Calculated properties

We ran PBE on the zinc tantalate (001) surface (space group C2) (17.5 Å slab) and found that its E_vac − E_CBM is 2.09 eV.
When zinc-blende copper monobromide is calculated with PBEsol, the lattice constant a is 5.589 Å, the mass per unit volume is 5.458 g cm⁻³, the mean nearest-neighbour distance is 2.420 Å and the average distance from Br to its 4 nearest neighbors is 2.420 Å. In experiments on it, a = 5.691 Å (sphalerite, 298 K) and the density is 5.169 g/cm³ (zincblende, single crystal, 300 K, X-ray density).
We ran HSE06@PBE on zinc-blende cadmium(II) selenide (space group F-43m) and found that its theoretical Eg is 1.40 eV. Experimentally, CdSe (F-43m) has a band gap of 1.67 eV (zincblende).
We ran SevenNet-0+D3(BJ) (machine-learned potential) on SnGeSi6O16 (space group C2/m) and found that its polycrystalline shear wave velocity is 5.712 km/s and its Debye temperature ΘD from the average sound velocity is 920.3 K.
We ran PBEsol on the RuAl2 (110) surface (space group I4/mmm) (8.9 Å slab) and found that its theoretical Eg is 0.00 eV. In the lab, bulk RuAl2 (Fddd) shows a band gap of 0.3 eV (polycrystal, 95% dense, Arrhenius fit of resistivity above 500 K).
When a (10-10)-oriented slab of tantalum(III) nitride (~8 Å thick, outermost Ta replaced by W) is calculated with PBE, the mean nearest-neighbour distance is 2.076 Å, the vertical height h between the lowest and highest atoms is 5.579 Å and the dNN between a substituted site and the rest of the film is 2.049 Å.
When boron incorporated on the carbon sublattice in FeCSe3 (space group R-3c) (1 out of 6) is calculated with PET-OMat-S (machine-learned potential), the substitution energy is -2.01 eV.
When GaTeCl (space group Pnnm) is calculated with HSE06@PBE, the theoretical maximum bandgap in the neighbourhood of the Fermi energy is 2.887 eV and the theoretical ε(lowest unoccupied) − ε(highest occupied) is 2.887 eV.
We ran PBEsol on rutile vanadium(IV) oxide (space group P4_2/mnm) (remark: doubtful) and found that its average volume per atom is 9.6 A^3/atom. Experimentally, it has a volume of 9.77 Å³/atom (diffraction).
We ran PBE on orthorhombic calcium dichloride (space group Pnnm) and found that its theoretical direct gap Eg,dir is 5.431 eV. Measurements on it find a band gap of 10.5 eV (single crystal, XPS and quantum yield).
When a sheet of SnPtSe4 (space group P2/m) (2 layers) is calculated with optB88-vdW, the cleaving energy is 0.41 J/m2.
We ran PBEsol on the ordered Sb2Se1.5Te1.5 (010) surface (space group C2/m) (8.3 Å slab) and found that its ionization energy is 4.82 eV.